CrB-type MoB by DFT-r2SCAN => energy of formation -0.52 eV/atom; vs experiment: MoB (phase not stated): formation enthalpy = -21 kcal/mol (298 K)
Sc4Pt3Sb4 in P-4m2, tetragonal by DFT-r2SCAN => energy of formation -1.22 eV/atom
Mo4GaB4 in Immm, orthorhombic by DFT-r2SCAN => energy of formation -0.42 eV/atom
Mn2CrSbO6 in R32, rhombohedral by r2SCAN+U => energy of formation -1.94 eV/atom
CaCdBe(SO4)F4 in I-4m2, tetragonal by DFT-r2SCAN => energy of formation -2.70 eV/atom
K2PdAs2 in Cmcm, orthorhombic by r2SCAN+rVV10 => energy of formation -0.61 eV/atom
Fr2ZnO2 in I4/mmm, tetragonal by r2SCAN+rVV10 => energy of formation -1.38 eV/atom
rocksalt ScSb by DFT-r2SCAN => energy of formation -1.12 eV/atom; vs experiment: formation enthalpy = -224 kJ/mol, or -1.161 eV/atom (298 K, direct synthesis calorimetry)
Rh2TiGe in I4/mmm, tetragonal by DFT-r2SCAN => energy of formation -0.83 eV/atom
TaFeIr2Al2 in P-3m1 by DFT-r2SCAN => energy of formation -0.68 eV/atom
SrPdSe in Cmcm, orthorhombic by DFT-r2SCAN => energy of formation -1.33 eV/atom
Hf7Ti2Ge2N8 in P-6m2, hexagonal by DFT-r2SCAN => energy of formation -1.65 eV/atom
Na2Ba2YB3N6 in Fmmm, orthorhombic by DFT-HSE06 => energy of formation -0.99 eV/atom
LiCuBeSnS4 in I-4, tetragonal by DFT-r2SCAN => energy of formation -0.86 eV/atom
YOsB2 in Pnma, orthorhombic by DFT-r2SCAN => energy of formation -0.62 eV/atom
Mn2Pt5Cu in Cmmm by DFT-r2SCAN => energy of formation -0.49 eV/atom